Simulation summary

Calculations on cubic Cs2LiBiCl6 in Fm-3m with GGA-PBEsol (remark: without LO-TO splitting) yield a top zone-centre optical mode of 273 cm⁻¹. With PET-OMat-S+D3(BJ) (machine-learned potential), we obtain for 4H-GaSe (uniaxial [1-100] strain of +1%) (remark: without LO-TO splitting) a top zone-centre optical mode of 298 cm⁻¹. Measurements on unstrained GaSe (P-6m2) find a highest zone-centre phonon of 306 cm⁻¹ (Raman). Calculations on triclinic Hg2SiSe2S2 in P1 with LMBJ yield a CBM effective mass of 0.26 m₀. Calculations on trigonal YAgSe2 in P3m1 with r²SCANh yield a calculated Eg of 2.60 eV. Calculations on CdBe4S4Se in R3m with GGA-PBEsol yield an atomic volume of 16.4 A^3/atom. Calculations on cubic NbIrSn in F-43m with TASK (remark: doubtful) yield a directionally averaged hole effective mass (harmonic mean) of 0.669 m₀. With r²SCAN+SOC, we obtain for Sc6As2PS3 in C2/m an atomic volume of 18.9 A^3/atom. Calculations on tetragonal LuTi2Ga4 in I4/mmm (uniaxial [001] strain of +3.6%) with PET-OMAD-S (machine-learned potential) yield a softest optical mode frequency at q = 0 (negative if unstable) of 46.77 cm⁻¹. Calculations on Hf2Ti2C3 in I4/mmm with GGA-PBEsol yield an atomic volume of 12.7 A^3/atom. Calculations on orthorhombic As4Se3 in Pnma with r²SCAN+D3(BJ) yield a calculated Eg of 1.58 eV. Calculations on CaMg5P4 in P-3m1 (+1.6% biaxial strain in the (0001) plane) with SevenNet-l3i5+D3(BJ) (machine-learned potential) (remark: without LO-TO splitting) yield a top zone-centre optical mode of 302 cm⁻¹. Calculations on trigonal HfMoS3Te in P3m1 (under 4 GPa) with HSE06+D3(BJ) yield an atomic volume of 18.5 A^3/atom. Calculations on monoclinic ordered Sn0.5Ge0.5 in C2/m with SCAN yield a DOS near EF (about ±0.2 eV) of 0.033 states/eV per atom. With MACE-MPA-0 (machine-learned potential), we obtain for orthorhombic MgScCu in Cmcm (remark: without LO-TO splitting) a top zone-centre optical mode of 288 cm⁻¹. Calculations on monoclinic CdSnPAs in Cc with GGA-PBEsol yield a Voigt–Reuss–Hill shear modulus of 26.53 GPa, an E_Hill of 69.23 GPa, a largest normal-mode wavenumber at the simulation cell's Brillouin-zone center of 323.6 cm⁻¹, a Voigt-Reuss-Hill Poisson ratio ν_VRH of 0.305, a polycrystalline longitudinal elastic wave velocity vl of 4.226 km/s and a transverse sound velocity vt of the polycrystalline aggregate of 2.240 km/s. With LDA, we obtain for rhombohedral PtMn in R-3m (remark: not the ground state; doubtful) an atomic volume of 12.7 A^3/atom. Experimentally, PtMn (P4/mmm) has a volume of 14.66 Å³/atom (diffraction). Calculations on rhombohedral Ta2GaB in R3m (at the lattice parameters of Ta2GaC) with TM yield a calculated Eg of 0.00 eV. With LDA, we obtain for tetragonal Cu2SnSiAs4 in I-42m a ΔHf of 0.02 eV/atom. Calculations on monoclinic In2Ga2NAs3 in Cm with r²SCAN yield a softest optical mode frequency at q = 0 (negative if unstable) of 45.69 cm⁻¹. With LDA, we obtain for Li2TlAsTe4 in I-42m (remark: doubtful: it relaxed to a cell whose proportions differ from the given one's by over 8%; without LO-TO splitting) a top zone-centre optical mode of 361 cm⁻¹. With HSE, we obtain for monoclinic Ta2Zr in C2/m an atomic volume of 19.9 A^3/atom. Calculations on InAl2NP2 in P3m1 (at 16 GPa) with r²SCAN yield a ΔV/V0 of -11.55 %. Calculations on Cs2Na2HgAs2 in R-3m with PBEsol+SOC (remark: doubtful) yield a directionally averaged hole effective mass (harmonic mean) of 0.985 m₀. With HSE12s+SOC, we obtain for orthorhombic NbW2MoC4 in Cmm2 an atomic volume of 10.4 A^3/atom.